| Compound | Symmetry | System | expt. | Functional | Result |
|---|---|---|---|---|---|
| Ag2BrCl | P4/mmm | - | - | DFT-PBEsol | D_calc 6.376 g/cc; average nearest-neighbour interatomic distance 2.772 angstrom; mean Cl–neighbor distance (6 nearest neighbors) 2.783 angstrom; mean Br–neighbor distance (6 nearest neighbors) 2.783 angstrom |
| orthorhombic CaI2 | Pnnm | - | CaI2 (hexagonal, P-3m1): density = 3.96 g/cm³ | DFT-PBEsol | D_calc 4.078 g/cc; average nearest-neighbour interatomic distance 3.092 angstrom; lattice constant a 7.015 angstrom; unit cell dimension b 7.490 angstrom; c 4.555 angstrom; average nearest-neighbor distance at the 3-coordinate I site 3.104 angstrom |
| cubic ordered RbBr0.75Cl0.25 | Pm-3m | - | - | DFT-PBEsol | D_calc 3.288 g/cc; average nearest-neighbour interatomic distance 3.390 angstrom; lattice constant a 6.780 angstrom; mean Cl–neighbor distance (6 nearest neighbors) 3.390 angstrom; mean Br–neighbor distance (6 nearest neighbors) 3.390 angstrom |
| Heusler ZrAu2In | Fm-3m | - | a = 6.73 Å (diffraction) | DFT-PBEsol | D_calc 13.15 g/cc; average nearest-neighbour interatomic distance 2.909 angstrom; lattice constant a 6.717 angstrom; average nearest-neighbor distance at the 8-coordinate Au site 2.909 angstrom |
| Na2BrF | P4/mmm | - | - | DFT-PBEsol | D_calc 2.925 g/cc; average nearest-neighbour interatomic distance 2.720 angstrom; mean F–neighbor distance (6 nearest neighbors) 2.740 angstrom; mean Br–neighbor distance (6 nearest neighbors) 2.740 angstrom |
| tetragonal LuNi2Ge2 | I4/mmm | - | - | DFT-r2SCAN | D_calc 9.414 g/cc; average nearest-neighbour interatomic distance 2.475 angstrom; lattice constant a 3.993 angstrom; c 9.682 angstrom; average nearest-neighbor distance at the 5-coordinate Ge site 2.352 angstrom |
| rhombohedral NaSbTe2 | R-3m | - | NaSbTe2 (cubic, Fm-3m): density = 5.24 g/cm³ (calculated from lattice parameters; quenched, metastable) | DFT-PBEsol | D_calc 5.367 g/cc; average nearest-neighbour interatomic distance 3.101 angstrom; lattice constant a 4.356 angstrom; c 22.59 angstrom; average nearest-neighbor distance at the 6-coordinate Na site 3.228 angstrom |
| MgTi3B8 | P6/mmm | - | - | DFT-PBEsol | D_calc 4.100 g/cc; average nearest-neighbour interatomic distance 1.946 angstrom; lattice constant a 6.064 angstrom; c 3.235 angstrom; mean Mg–neighbor distance (12 nearest neighbors) 2.400 angstrom; mean Ti–neighbor distance (12 nearest neighbors) 2.378 angstrom |
| monoclinic ordered MgTe0.75Se0.25 | Cm | - | - | DFT-PBEsol | D_calc 3.691 g/cc; average nearest-neighbour interatomic distance 2.684 angstrom; lattice constant a 16.44 angstrom; unit cell dimension b 4.484 angstrom; c 7.736 angstrom; ∠(a, c) of the conventional cell 118.1 deg |
| K2HI | P4/mmm | - | - | DFT-PBEsol | D_calc 2.316 g/cc; average nearest-neighbour interatomic distance 3.329 angstrom; mean I–neighbor distance (6 nearest neighbors) 3.331 angstrom; mean H–neighbor distance (6 nearest neighbors) 3.331 angstrom |
| B2 RuAl | - | uniaxial [110] strain of -0.8% | unstrained RuAl (CsCl type (B2), Pm-3m): density = 7.87 g/cm³ (theoretical density) | DFT-PBEsol | D_calc 8.098 g/cc; average nearest-neighbour interatomic distance 2.566 angstrom; min. Al–1NN distance 2.566 angstrom; longest Al–neighbour distance in the first coordination sphere 2.582 angstrom; average strain perpendicular to the loading direction 0.216 % |
| tetragonal Li2ClF | P4/mmm | - | - | DFT-PBEsol | D_calc 2.242 g/cc; average nearest-neighbour interatomic distance 2.297 angstrom; mean Cl–neighbor distance (6 nearest neighbors) 2.330 angstrom; mean F–neighbor distance (6 nearest neighbors) 2.330 angstrom |
| cubic HfZn3 | Fm-3m | - | - | DFT-PBEsol | D_calc 10.06 g/cc; average nearest-neighbour interatomic distance 2.718 angstrom; lattice constant a 6.277 angstrom; average nearest-neighbor distance at the 12-coordinate Zn site 2.858 angstrom |
| HfZr3C4 | Pm-3m | - | - | DFT-PBEsol | D_calc 8.237 g/cc; average nearest-neighbour interatomic distance 2.327 angstrom; lattice constant a 4.654 angstrom; mean Zr–neighbor distance (6 nearest neighbors) 2.327 angstrom; mean Hf–neighbor distance (6 nearest neighbors) 2.327 angstrom |
| tetragonal AgAl | I4_1/amd | - | - | DFT-PBEsol | D_calc 6.893 g/cc; average nearest-neighbour interatomic distance 2.815 angstrom; lattice constant a 3.981 angstrom; c 8.201 angstrom; average nearest-neighbor distance at the 12-coordinate Ag site 2.843 angstrom |
| hexagonal TiNbN2 | P-6m2 | - | - | DFT-PBEsol | D_calc 6.940 g/cc; average nearest-neighbour interatomic distance 2.164 angstrom; lattice constant a 2.907 angstrom; c 5.520 angstrom; average nearest-neighbor distance at the 6-coordinate Nb site 2.190 angstrom |
| cubic ordered Cs0.25K0.75I | Pm-3m | - | - | DFT-PBEsol | D_calc 3.333 g/cc; average nearest-neighbour interatomic distance 3.614 angstrom; lattice constant a 7.227 angstrom; mean K–neighbor distance (6 nearest neighbors) 3.614 angstrom; mean Cs–neighbor distance (6 nearest neighbors) 3.614 angstrom |
| tetragonal ordered Sn0.5Ge0.5O2 | I4_1/a | - | - | DFT-PBEsol | D_calc 6.799 g/cc; average nearest-neighbour interatomic distance 1.839 angstrom; lattice constant a 4.825 angstrom; c 10.71 angstrom; average nearest-neighbor distance at the 8-coordinate Sn site 2.199 angstrom |
| half-Heusler TiCoSb | - | -1.2% biaxial strain parallel to (001) | - | DFT-PBEsol | D_calc 7.837 g/cc; average nearest-neighbour interatomic distance 2.506 angstrom; min. Co–1NN distance 2.506 angstrom; longest Co–neighbour distance in the first coordination sphere 2.506 angstrom; out-of-plane strain ε_⊥ for the (001) orientation 0.804 % |
| hexagonal Na5Mg | P-62m | - | - | DFT-PBEsol | D_calc 1.189 g/cc; average nearest-neighbour interatomic distance 3.502 angstrom; lattice constant a 6.191 angstrom; c 5.860 angstrom; mean Na–neighbor distance (12 nearest neighbors) 3.584 angstrom; mean Mg–neighbor distance (12 nearest neighbors) 3.557 angstrom |
| cubic TiMo | Pm-3m | - | - | DFT-PBEsol | D_calc 7.810 g/cc; average nearest-neighbour interatomic distance 2.708 angstrom; lattice constant a 3.127 angstrom; average nearest-neighbor distance at the 8-coordinate Ti site 2.708 angstrom |
| orthorhombic ordered PdGe0.5Si0.5 | Pmm2 | - | - | DFT-PBEsol | D_calc 8.877 g/cc; average nearest-neighbour interatomic distance 2.503 angstrom; lattice constant a 3.374 angstrom; unit cell dimension b 3.428 angstrom; c 5.071 angstrom; average nearest-neighbor distance at the 10-coordinate Pd site 2.699 angstrom |
| hexagonal TaMoC2 | P-6m2 | - | - | DFT-PBEsol | D_calc 11.67 g/cc; average nearest-neighbour interatomic distance 2.199 angstrom; lattice constant a 2.951 angstrom; c 5.677 angstrom; average nearest-neighbor distance at the 6-coordinate Mo site 2.181 angstrom |
| cubic RhTa3 | Pm-3m | - | - | DFT-r2SCAN | D_calc 15.71 g/cc; average nearest-neighbour interatomic distance 2.889 angstrom; lattice constant a 4.086 angstrom; average nearest-neighbor distance at the 12-coordinate Ta site 2.889 angstrom |